- barium tin titanium oxide Ba2SnTiO6 in Fm-3m: LAK calculated energy gap 3.35 eV
- cadmium mercury selenide CdHgSe2 in P-4m2: PBE0 calculated energy gap 1.18 eV
- zirconium titanium silicide ZrTiSi2 in Pmn21, -4.5% [010] uniaxial strain, lateral dimensions fixed: DFT (r2SCAN) calculated energy gap 0.00 eV
- tin zinc oxide SnZnO2 in P4mm, at 2 GPa: DFT (r2SCAN) calculated energy gap 1.24 eV
- alpha-quartz GeO2: hybrid DFT (HSE06) calculated energy gap 5.34 eV [experiment: band gap = 6.6 eV (hexagonal, quartz type)]
- epsilon-FeSi, biaxially strained by +2% in the (111) plane, cell otherwise fixed: r2SCAN+rVV10 calculated energy gap 0.31 eV [experiment: unstrained FeSi (B20, P213): band gap = 0.06 eV (approximate value)]
- Sc2Ge2Te5 in P-3m1: rev-vdW-DF2 calculated energy gap 0.64 eV
- W3MoSe6Te2 in Pmm2, shear strain of +3.6% between the [010] and [001] directions: PBE0 calculated energy gap 1.92 eV
- Cu2GePAs in P4mm: revPBE calculated energy gap 0.00 eV
- lithium barium arsenide LiBaAs in P-6m2, ε_biax = +1.2% in the (0001) plane: GW (G0W0 from PBEsol) calculated energy gap 1.03 eV
- lutetium scandium manganese oxide LuScMn2O6 in P-3m1: DFT-PBEsol calculated energy gap 0.00 eV
- SbInSe2Te in R3m: HSE03 (remark: doubtful: the step to a band edge, which was taken from another method's bands, may not hold here) calculated energy gap 0.32 eV
- AgCuAl3 intermetallic in P3m1: revPBE calculated energy gap 0.00 eV
- 2H-SnS2 in P-3m1, shear strain of +4.5% between the [11-20] and [1-100] directions: GW (G0W0 from PBE) calculated energy gap 1.85 eV [experiment: unstrained SnS2 (hexagonal, P-3m1): band gap = 2.3 eV]
- lanthanum yttrium lutetium oxide La2YLuO6 in P3m1, P3m1 ordered phase, 40% dissimilar pairs: HSE06@PBE calculated energy gap 5.99 eV
- hexagonal close-packed Ir: WC calculated energy gap 0.00 eV [experiment: Ir (Fm-3m): band gap = 0 eV (a metal, no gap)]